Compound	Symmetry	System	Method	Remark	Result	measured
Th3N4 (thorium(IV) nitride)	No. 166	-	B1WC	-	theoretical band gap 2.41 eV	band gap 1.7 eV
ordered In0.25Al0.75As0.5Sb0.5	No. 160	at p = 1.5 GPa	PET-OMAD-S (machine-learned potential)	-	lowest optical phonon at the zone centre (negative if imaginary) 36.84 cm⁻¹	-
CdZr3	No. 221	-	MS2	-	volume 21.7 Å³ per atom	-
ordered Hf1.5Zr0.5VN3	No. 187	-	HSE06	-	density of states within about 0.4 eV of the Fermi level 0.354 states/eV per atom	-
O9Pb3SnTi2	No. 99	-	HSE06	-	formation energy -2.03 eV per atom	-
V3W2	I4/mmm	-	AM05	-	density of states within about 0.2 eV of the Fermi level 1.049 states/eV per atom	-
AsAuSi	No. 160	-	SCAN	doubtful: it includes the strain energy of another functional's geometry	formation energy -0.12 eV per atom	-
AlMnSn	No. 62	-	PBEsol	-	theoretical band gap 0.29 eV	-
ordered Sc2Se0.5S2.5	No. 6	-	PBEsol	-	formation energy -1.90 eV per atom	-
MgCN2	I-4m2	-	HSE06	-	theoretical smallest direct gap 5.388 eV	-
Pb2LaNbO6	I4/m	on the lattice of Ba2LaNbO6	HSE06	-	theoretical band gap 2.63 eV	-
Br4HgIn2Pb	No. 12	-	GW (G0W0 from r²SCAN)	-	theoretical band gap 2.17 eV	-
AuLa2Sc	No. 99	-	PET-OMat-S (machine-learned potential)	-	formation energy -0.38 eV per atom	-
InO6Sc3	No. 148	-	HSE06	-	theoretical band gap 5.63 eV	-
ordered ZnSn0.5Si0.5N2	No. 82	biaxially strained by -1% in the (001) plane	PBEsol	without LO-TO splitting	highest zone-center phonon frequency 785 cm⁻¹	-
PdScYZn	No. 38	-	PBEsol	-	lowest optical phonon at the zone centre (negative if imaginary) 94.84 cm⁻¹	-